Simulation summary

Task: estimate the r2SCAN meta-GGA result for monoclinic SnGe2Si3N8 (space group Pm, No. 6).
Answer: unit-cell parameter a 7.866 Å, lattice constant b 3.040 Å and unit-cell edge length c 7.986 Å

Task: estimate the HSE06 hybrid DFT result for monoclinic ScNb2O6 (010) (space group P2_1/c, No. 14) (7.1 Å slab).
Answer: theoretical band gap 0.0 eV

Q: What does MS1 give for orthorhombic ScNbPt2Sn2 (space group Pmn2_1, No. 31)?
A: The theoretical largest gap near E_F is 0.562 eV and the theoretical HOMO-LUMO energy gap ΔE_HL is 0.562 eV.

Task: estimate the GGA-PBEsol result for monoclinic AuCuF6 (space group C2, No. 5).
Answer: volume per atom 12 Å³/atom

In the lab, Cu2SnS3 (Cc) shows an ionisation energy of 5.18 eV (powder, photoemission yield spectroscopy).
Q: What does GGA-PBEsol give for the (010) surface plane of orthorhombic Cu2SnS3 (dicopper tin trisulfide) (space group Imm2, No. 44) (5.7 Å slab)?
A: The E_vac − E_VBM is 5.2 eV.

Task: estimate the SCAN result for Na9Ag3Sb4O16 (space group P2).
Answer: theoretical band gap 1.1 eV

Q: What does r2SCAN+D3(BJ)-ATM+SOC give for hexagonal SrPdP (11-20) (space group P-6m2, No. 187) (10.2 Å slab)?
A: The work function φ is 3.5 eV.

Q: What does PBEsol+DMFT give for a neutral missing niobium atom (VNb) in cubic HfNbMn2 (space group Fm-3m, No. 225) (32-atom simulation cell)?
A: The largest lasting magnetic moment of any d shell in the paramagnetic regime is 0.681 μB and the largest instantaneous d-shell magnetic moment is 2.013 μB.

Q: What does r2SCAN meta-GGA give for hexagonal BaPdAs (11-20) (space group P-6m2, No. 187) (10.8 Å slab)?
A: The average nearest-neighbour interatomic distance is 2.750 Å, the slab thickness between the outermost nuclei is 8.817 Å and the shortest interatomic contact is 2.422 Å.

Q: What does SevenNet-l3i5 (machine-learned potential) give for PdNiAu6 (space group I4/mmm)?
A: The heat of formation is 0.0 eV atom⁻¹.

Q: What does r2SCAN meta-GGA give for tetragonal Y4SiAs2Se (100) (space group I-4m2, No. 119) (14.3 Å slab)?
A: The surface formation energy is 0.7 J m-2.

Task: estimate the r2SCAN meta-GGA result for monoclinic LaYSiO5 (space group Pc, No. 7).
Answer: heat of formation -3.6 eV atom⁻¹

Q: What does r2SCAN meta-GGA give for a neutral missing oxygen atom (Va_O) (next to 4 Mg and 2 V) in monoclinic Mg3VO4 (space group P2/c, No. 13) (pure-element reservoirs, 32-atom supercell)?
A: The defect formation energy is 6.4 eV.

Q: What does HSE06 hybrid DFT give for a silver-for-chromium substitution (AgCr) in L12 CrPt3 (1-in-8 replacement) (remark: doubtful)?
A: The cell spin magnetic moment is 23.34 μB.

Task: estimate the r2SCAN meta-GGA result for Na2AgCl3 (space group Immm).
Answer: effective mass of electrons 0.40 mₑ

Task: estimate the r2SCAN meta-GGA result for the (010) surface of SrY2Ni4Ga2 (space group C2/m) (8.1 Å film).
Answer: near-Fermi-level density of states (DOS, window half-width ≈ 0.2 eV) 0.832 states/eV per atom